DFT results

AgCuCl₂ in P3m1, at a pressure of 2 GPa; GFN1-xTB (tight binding); average volume per atom: 22.8 Å³ per atom
Ag2Cu3Al3 in C2/m; PBEsol; average volume per atom: 14.1 Å³ per atom
KSrCO₃F in P6̄m2; r2SCAN; average volume per atom: 16.0 Å³ per atom [lab value: volume = 16.07 Å³/atom (293 K, diffraction)]
CoNiGeSi in Pmc2₁, +1.5% [100] uniaxial strain; PBE; average volume per atom: 12.8 Å³ per atom
BaSrSnTiO₆ in Pmmm; SevenNet-0 (machine-learned potential); average volume per atom: 13.5 Å³ per atom
Hf2Ni2GeSi in Pmn21; LDA; average volume per atom: 14.2 Å³ per atom
GeAs2STe3 in Imm2, at 3 GPa; LDA; average volume per atom: 24.4 Å³ per atom
GaBi in P4/nmm; PET-OMat-S (machine-learned potential); average volume per atom: 27.6 Å³ per atom
TaCu in R3̄m; PBE; average volume per atom: 15.7 Å³ per atom
ordered AlAs₀.₅P₀.₅ in P3m1; LDA; average volume per atom: 21.3 Å³ per atom
Sr₂MnAlF₉ in P2₁; PBE+U; average volume per atom: 14.4 Å³ per atom
TiSiO4 in P2, -1.5% biaxial strain in the (001) plane; rigid-ion Morse (force field); average volume per atom: 15.1 Å³ per atom